Simulation summary

Sn3Si3Ge2 (Cm) by hybrid DFT (HSE06) → E_mix (ref. Si₃Ge and Sn₃Ge, both C2/m) 89.65 meV/atom
In₄AlSb₂P₃ (Cm) by DFT (PBEsol) → bulk modulus 58 GPa
SnGe₆C (P3m1), +2.25% uniaxial strain along [0001], other dimensions held by MACE-MPA-0 (machine-learned potential) → lowest zone-centre optic mode frequency (negative when imaginary) 37.96 cm^-1
yttrium scandium copper oxide (YScCu₂O₄) (P3̄m1) by HISS+SOC → calculated bandgap 4.35 eV
LiHSe (Ama2) by DFT (PBEsol) → atomic volume 17.6 Å³ per atom
molybdenum nitride (Mo₂N) (I4₁/amd) by DFT (PBEsol) → atomic volume 11.8 Å³ per atom; vs experiment: volume = 11.76 Å³/atom (diffraction)
cesium yttrium telluride (CsYTe₂) (P6₃/mmc) by DFT (PBEsol) (remark: without LO-TO splitting) → ω_max(Γ) 188 cm^-1
intermetallic ScZn₂ (P3̄m1) by r²SCAN+SOC → formation energy per atom -0.33 eV per atom
titanium tungsten oxide (Ti₃WO₈) (Immm) by hybrid DFT (HSE06) → net magnetic moment μ 0.17 μB/atom
niobium titanium tungsten silicide (NbTiWSi₆) (P2) by DFT (PBEsol) → atomic volume 13.8 Å³ per atom
GaAl₃As₂PSb (Cm) by GFN1-xTB (tight binding) → atomic volume 22.9 Å³ per atom
intermetallic Fe₂CuAl₃ (P4/mmm), -1.5% uniaxial strain along [110] by PET-OMat-S (machine-learned potential) → lowest zone-centre optic mode frequency (negative when imaginary) 136.2 cm^-1
Ga₂InAsSb₂ (Imm2), +3% uniaxial strain along [001] by DFT (PBEsol) (remark: without LO-TO splitting) → ω_max(Γ) 223 cm^-1
calcium indium bromide (CaInBr₃) (Cmcm) by DFT-LDA → atomic volume 29.3 Å³ per atom
ZrCuGe (P4/nmm) by DFT-LDA → average DOS within approximately ±0.2 eV of the Fermi level 0.405 states/eV per atom
Rb₂CaCl₂I₂ (I4/mmm), +2% biaxial strain in the (001) plane, other dimensions held by DFT (r2SCAN) → lowest zone-centre optic mode frequency (negative when imaginary) 32.14 cm^-1, mean electronic dielectric constant ε_∞ 2.724, n_avg (long-wavelength limit, mean over directions) 1.650, extraordinary minus ordinary refractive index 0.037